DFT results

Within PBEsol, Sb substituting for Te (site 4 of 4) in a sheet of Ga3Te2Se (1 in 12) is found to have a workfunction of 5.0 eV.

The (11-20) surface of TiTaCN (R3m) (7.7 Å film) was studied in PBE, where its workfunction equals 3.6 eV.

Within PBE+D3(BJ), a sheet of HfVS4 (P2/m) (2 layers) is found to have a workfunction of 5.8 eV.

Within BLYP+D3, As substituting for Se (next to 3 Sb) in a sheet of BiSbSe3 (1 in 21) (remark: doubtful) is found to have a workfunction of 5.2 eV.

the Ru2P (111) surface (Fm-3m, No. 225) (12.7 Å film) was studied in vdW-DF, where its workfunction equals 4.4 eV.

Within PBE, a (100) film of LaCoSi (about 8 Å thick (on the ordered crystal's own axes), with Sn for the outermost Si) is found to have a workfunction of 3.2 eV.

Within PBE+D3(BJ), a freestanding sheet of ordered Sn0.5Ge0.5Se2 (P2/m, No. 10) (2 layers) (remark: doubtful) is found to have a workfunction of 5.7 eV.

Within PBE, a freestanding sheet of C (remark: doubtful) is found to have a workfunction of 4.3 eV.

Within PBE, the PdNiGe2 (010) surface (P2_1/m, No. 11) (7.1 Å film) is found to have a workfunction of 4.5 eV.

the PtSeTe (10-10) surface (P-3m1, No. 164) (17.0 Å film) was studied in PBE, where its workfunction equals 5.1 eV.

The (010) surface of Fe3CoPdNi (Amm2) (5.5 Å film) was studied in PBEsol, where its workfunction equals 4.8 eV.

the ordered NiGe0.5Si0.5 (110) surface (Pmm2, No. 25) (6.9 Å film) was studied in PBEsol, where its workfunction equals 4.7 eV.

the Ru3Cu (11-20) surface (P-6m2, No. 187) (8.1 Å film) was studied in PBEsol, where its workfunction equals 4.4 eV.

the Pt2Bi3Sb (0001) surface (R-3, No. 148) (7.9 Å film) was studied in PBEsol, where its workfunction equals 4.1 eV.

the ZrPtGe2 (100) surface (Pmn2_1, No. 31) (6.2 Å film) was studied in PBE, where its workfunction equals 4.3 eV.

Within r²SCAN, the orthorhombic CrB (001) surface (14.5 Å film) (remark: doubtful) is found to have a workfunction of 4.9 eV. Experiment gives CrB (Cmcm) a work function of 3 eV (thermionic emission).

A (001) thin film of Co (about 10 Å thick, with Ir for the outermost Co) was studied in PBEsol, where its workfunction equals 5.5 eV.

The (100) surface of C54 TiSi2 (Fddd) (4.8 Å film) was studied in PBEsol, where its workfunction equals 4.0 eV. In experiments on TiSi2 (Fddd), the work function is 4.53 eV (photoemission in ultrahigh vacuum).

A (001) thin film of Sr2MnO4 (about 12 Å thick, with Ba for the outermost Sr) was studied in PBE, where its workfunction equals 2.4 eV.

The (001) surface of MnAs (Pnma) (6.0 Å film) was studied in AM05, where its workfunction equals 4.8 eV.

Within PBEsol, the ZrCuSi2 (100) surface (P4/nmm, No. 129) (7.4 Å film) is found to have a workfunction of 4.4 eV.

Within LDA, the ordered Ta0.5Nb0.5N (11-20) surface (P-6m2, No. 187) (4.4 Å film) is found to have a workfunction of 4.3 eV.

Within PBE, a freestanding sheet of NbSSe (P3m1, No. 156) (4 layers) (remark: doubtful) is found to have a workfunction of 4.9 eV.

The (10-10) surface of BaTaS3 (P63/mmc) (11.7 Å film) was studied in r²SCAN, where its workfunction equals 2.8 eV.